Compound & Space group & Theory & Remark & Result & experimental value \\
\hline
CrWCl6 & R-3 & PBEsol & not the ground state & energy of formation -0.84 eV per atom & - \\
cadmium germanium diphosphide (CdGeP2) & P-4m2 & r²SCAN & - & volume 22.5 Å³ per atom & CdGeP2 (I-42d): volume = 22.15 Å³/atom (diffraction) \\
Au3Ag2 & I4/mmm & r²SCAN & - & lowest optical phonon at the zone centre (negative if imaginary) 44.57 cm⁻¹ & - \\
MgTaRh2 & Fm-3m & r²SCAN & - & energy of formation -0.61 eV per atom & - \\